DFT results

Q: What does GGA-PBEsol give for Na2SnGeI6 (space group R3)?
A: The lowest optical phonon at the zone centre (negative if imaginary) is 34.35 cm⁻¹.

Task: estimate the HSE result for NbPt2 (space group P6/mmm) (at 12 GPa).
Answer: volume 15.3 Å³ per atom
In the lab, NbPt2 (Immm) at ambient pressure shows a volume of 15.60 Å³/atom (diffraction).